Computed values

A neutral Nb-on-Pd antisite defect (Nb_Pd) (site 1 of 5) in NbPd14Al (#123) (supercell of 32 atoms) was studied in DFT-r2SCAN, where its N(E) within ~0.4 eV of EF equals 0.772 states/eV per atom.
HfHgGa2 (C2/m) was studied in DFT (LDA), where its N(E) within ~0.4 eV of EF equals 0.349 states/eV per atom.
Sr2LaFe3O9 (P-3m1) was studied in r²SCAN+rVV10, where its N(E) within ~0.4 eV of EF equals 0.218 states/eV per atom, its spin polarization around the Fermi energy equals -13.72 % and its largest local spin magnetic moment μ_spin equals 3.370 μ_B. Experiment gives Sr2LaFe3O9 (P-3c1) an ordered moment of 3.28 μB (for Fe, 5 K, neutron powder diffraction).
Within r²SCAN+D3(BJ), Zr substituting for Hf in 1T-HfTe2 (P-3m1) (1 in 9) is found to have a N(E) within ~0.4 eV of EF of 0.203 states/eV per atom.
Fe4Rh4Ni5 (#2) was studied in BLYP, where its N(E) within ~0.4 eV of EF equals 1.115 states/eV per atom, its spin polarization around the Fermi energy equals -17.48 % and its largest local spin magnetic moment μ_spin equals 2.808 μ_B.
A neutral missing Sn atom (v_Sn) in RuZnSn4 (#140) (supercell of 24 atoms) was studied in DFT-PBEsol, where its N(E) within ~0.4 eV of EF equals 0.313 states/eV per atom.
A Co dopant on a Fe site (Co_Fe) (3-fold site) in Fe5B2Si (#140) (1 of 20 replaced) was studied in DFT-PBEsol (remark: doubtful: it relaxed to a cell whose proportions differ from the given one's by over 8%), where its N(E) within ~0.4 eV of EF equals 0.922 states/eV per atom, its spin polarization around the Fermi energy equals -39.63 %, its total magnetization of the cell equals 29.57 μ_B and its largest local spin magnetic moment μ_spin equals 1.858 μ_B.
Within DFT-HSE06, ZrPtGa (P-62c) is found to have a N(E) within ~0.4 eV of EF of 0.263 states/eV per atom.
TaPd6Al (P4/mmm) was studied in DFT-PBEsol, where its N(E) within ~0.4 eV of EF equals 0.212 states/eV per atom.
Ti8Ta2C5 (#2) was studied in DFT-r2SCAN, where its N(E) within ~0.4 eV of EF equals 0.613 states/eV per atom.
Ta2W2Mo3P7 (#156) was studied in DFT (LDA), where its N(E) within ~0.4 eV of EF equals 0.358 states/eV per atom.
Within HISS, a neutral missing Sn atom (v_Sn) (site 3 of 3) in Sr2Pt3AgSn4 (#115) (supercell of 30 atoms) is found to have a N(E) within ~0.4 eV of EF of 0.360 states/eV per atom.